| compound | space group | functional | formation enthalpy [eV atom⁻¹] | measured |
|---|---|---|---|---|
| K3YV2O8 | P-3m1 | r2SCAN | -2.80 | - |
| Zr2Au | I4/mmm, No. 139 | r2SCAN | -0.45 | - |
| triclinic RbNbO3 | - | r2SCAN+rVV10 | -2.75 | - |
| YHfPt2 | Pmmn, No. 59 | r2SCAN+rVV10 | -1.22 | - |
| Sr8Mn8O21 | Pmm2 | r2SCAN+U | -2.54 | - |
| YOF | P4222 | r2SCAN | -4.13 | YOF (R-3m): formation enthalpy = -1235 kJ/mol (powder, 298 K, oxide melt drop solution calorimetry) |
| ThAlCN | P63mc | r2SCAN+rVV10 | -0.94 | - |
| NaSiBO4 | I-4, No. 82 | PBEsol | -2.58 | - |
| Cs2Cd2O3 | P21/m, No. 11 | r2SCAN+rVV10 | -1.29 | - |
| BaIrBe2 | R-3m | r2SCAN | -0.29 | - |
| NaCa4HO4 | I4/m, No. 87 | r2SCAN+rVV10 | -2.63 | - |
| YScCu2 | Fm-3m, No. 225 | PBE | -0.25 | - |